{"compound": "monoclinic ScKH₂As₂O₈", "space_group": "C2/c", "method": "r2SCAN+rVV10", "calculated Eg (direct) [eV]": 4.97}
{"compound": "trigonal La₂BrCl₂", "space_group": "P-3m1", "method": "HSEsol", "calculated Eg (direct) [eV]": 1.12, "ρ_calc [g/cm^3]": 4.29, "formation energy ΔEcp relative to the most competing phases [meV/atom]": 80}
{"compound": "orthorhombic AuBrF", "space_group": "Ibam", "method": "HSE06 hybrid DFT", "calculated Eg (direct) [eV]": 2.28}
{"compound": "BaY2S4", "space_group": "Pnma", "experiment": "density = 4.03 g/cm³ (CaFe2O4 type, X-ray density)", "method": "HSE06 hybrid DFT", "calculated Eg (direct) [eV]": 2.68, "ρ_calc [g/cm^3]": 4.10, "formation energy ΔEcp relative to the most competing phases [meV/atom]": -64}
{"compound": "Ag2Hg3S4", "space_group": "Pban", "method": "HSE06 hybrid DFT", "calculated Eg (direct) [eV]": 2.50}
{"compound": "tetragonal potassium cyanide", "space_group": "I4mm", "experiment": "KCN (cubic, Fm-3m): density = 1.553 g/cm³ (single crystal, 298 K)", "method": "PBE0", "calculated Eg (direct) [eV]": 7.49, "ρ_calc [g/cm^3]": 1.57}
{"compound": "Cs5AuSn4", "space_group": "P4/n", "method": "HSE06 hybrid DFT", "calculated Eg (direct) [eV]": 1.15}
{"compound": "BaSrHf2O6", "space_group": "P42/mcm", "method": "HSE06 hybrid DFT", "calculated Eg (direct) [eV]": 5.50}
{"compound": "Na3ZnH5", "space_group": "I4/mcm", "method": "r2SCAN meta-GGA", "calculated Eg (direct) [eV]": 4.48}
{"compound": "cubic YTl₂KCl₆", "space_group": "Fm-3m", "method": "r2SCAN0", "calculated Eg (direct) [eV]": 6.07, "ρ_calc [g/cm^3]": 3.70, "formation energy ΔEcp relative to the most competing phases [meV/atom]": 75}
{"compound": "α-lithium magnesium nitride", "space_group": "F-43m", "experiment": "LiMgN (alloy, Fm-3m): band gap = 3.2 eV (photoacoustic spectroscopy)", "method": "r2SCAN meta-GGA", "calculated Eg (direct) [eV]": 3.10}
{"compound": "rhombohedral InYTe₂", "space_group": "R3m", "method": "HSE06 hybrid DFT", "calculated Eg (direct) [eV]": 1.69}
{"compound": "AgBrCl", "space_group": "C2/m", "method": "HSE06 hybrid DFT", "calculated Eg (direct) [eV]": 2.24}
{"compound": "rhabdophane-type lanthanum orthophosphate", "experiment": "LaPO4 (P21/c): band gap = 8.7 eV", "method": "HSE06 hybrid DFT", "calculated Eg (direct) [eV]": 7.04}
{"compound": "tetragonal MoCs₂Cl₄", "space_group": "P4/mmm", "method": "HSEsol", "calculated Eg (direct) [eV]": 3.14, "ρ_calc [g/cm^3]": 3.30, "formation energy ΔEcp relative to the most competing phases [meV/atom]": 52}
{"compound": "Li4PbO4", "space_group": "P-43m", "method": "HSE06 hybrid DFT", "calculated Eg (direct) [eV]": 3.07}
{"compound": "elpasolite Cs2NaYF6", "space_group": "Fm-3m", "method": "HSE06 hybrid DFT", "calculated Eg (direct) [eV]": 9.12, "ρ_calc [g/cm^3]": 4.31, "formation energy ΔEcp relative to the most competing phases [meV/atom]": -18}
{"compound": "elpasolite (dipotassium sodium hexafluoroaluminate)", "method": "HSE06 hybrid DFT", "calculated Eg (direct) [eV]": 9.65}
{"compound": "monoclinic V₄Li₃O₈", "space_group": "C2/m", "method": "r2SCAN+U", "calculated Eg (direct) [eV]": 1.06}
{"compound": "BaZnF4", "space_group": "Cmc21", "method": "HSE06 hybrid DFT", "calculated Eg (direct) [eV]": 7.14}
{"compound": "cubic BeBa₃S₄", "space_group": "I-43m", "method": "HSE06 hybrid DFT", "calculated Eg (direct) [eV]": 3.21, "ρ_calc [g/cm^3]": 4.41, "formation energy ΔEcp relative to the most competing phases [meV/atom]": 248}
{"compound": "Co2CrBr6", "space_group": "Pnn2", "method": "r2SCAN+U+rVV10", "calculated Eg (direct) [eV]": 0.90}
{"compound": "Na2PtCl6", "space_group": "Fm-3m", "method": "HSE06 hybrid DFT", "calculated Eg (direct) [eV]": 2.96}
{"compound": "MnPd2F6", "space_group": "Cmmm", "method": "r2SCAN+U", "calculated Eg (direct) [eV]": 1.32}
{"compound": "rhombohedral PdAg₂Br₆", "space_group": "R-3", "method": "HSEsol", "calculated Eg (direct) [eV]": 1.48, "ρ_calc [g/cm^3]": 5.55, "formation energy ΔEcp relative to the most competing phases [meV/atom]": -12}
{"compound": "Rb2ZnCrF6", "space_group": "P4/mmm", "method": "HSE06 hybrid DFT", "calculated Eg (direct) [eV]": 3.70, "ρ_calc [g/cm^3]": 4.52}
{"compound": "SrNb2O6", "space_group": "P63/mcm", "experiment": "SrNb2O6 (P21/c): band gap = 4.18 eV (powder, UV-vis diffuse reflectance absorption edge)", "method": "HSE06 hybrid DFT", "calculated Eg (direct) [eV]": 5.26}
{"compound": "Tl2Pt3S4", "space_group": "R-3m", "method": "HSE06 hybrid DFT", "calculated Eg (direct) [eV]": 1.85}
{"compound": "orthorhombic TiPdF₈", "space_group": "Imm2", "method": "r2SCAN meta-GGA", "calculated Eg (direct) [eV]": 1.89}
{"compound": "rhombohedral AlFe₄LiO₈", "space_group": "R3m", "method": "r2SCAN meta-GGA", "calculated Eg (direct) [eV]": 1.35}
{"compound": "CuMn2F6", "space_group": "C2/m", "method": "r2SCAN meta-GGA", "calculated Eg (direct) [eV]": 0.42}
{"compound": "lorandite (TlAsS₂)", "experiment": "band gap = 1.8 eV (lorandite)", "method": "r2SCAN meta-GGA", "calculated Eg (direct) [eV]": 2.02}